Computed values

Formula & Symmetry & System & Functional & Remark & Result & lab value \\
\hline
Ru$_2$B$_3$C & Pmn2$_1$ & - & PBE & - & density of electronic states g(E) within roughly 0.4 eV on either side of the Fermi level 0.465 states/eV per atom & - \\
CrTiHfN$_3$ & P3m1 & - & r2SCAN & - & density of electronic states g(E) within roughly 0.4 eV on either side of the Fermi level 0.271 states/eV per atom; largest local magnetic moment (spin contribution) 2.475 μB & - \\
Ta$_5$NbN$_6$ & Cm & +3% [100] uniaxial strain & PBEsol & doubtful & density of electronic states g(E) within roughly 0.4 eV on either side of the Fermi level 0.118 states/eV per atom & - \\
Zr$_5$CuSn$_3$ & P6$_3$/mcm & - & LDA & - & density of electronic states g(E) within roughly 0.4 eV on either side of the Fermi level 0.803 states/eV per atom & - \\
wolframite-type FeWO$_4$ & - & magnetic ordering: ferromagnetic & PBEsol & - & density of electronic states g(E) within roughly 0.4 eV on either side of the Fermi level 0.467 states/eV per atom; spin polarization P close to the Fermi level -99.58 %; largest local magnetic moment (spin contribution) 3.542 μB & FeWO4 (P2/c): ordered moment = 4.75 μB (for Fe, 30 K, neutron powder diffraction) \\
Zr$_3$Mo$_2$Si$_3$ & P6$_3$/mcm & in the Zr$_3$Ti$_2$Si$_3$ lattice & RPBE & - & density of electronic states g(E) within roughly 0.4 eV on either side of the Fermi level 0.604 states/eV per atom & - \\
Pd2Na & P63/mmc & - & PBE & - & density of electronic states g(E) within roughly 0.4 eV on either side of the Fermi level 0.631 states/eV per atom & - \\
Zr10Al6O & P-31m & -3.6% biaxial strain in the (11-20) plane & PBE & - & density of electronic states g(E) within roughly 0.4 eV on either side of the Fermi level 0.792 states/eV per atom; avg. in-plane stress (+ = tension) -7.853 GPa & - \\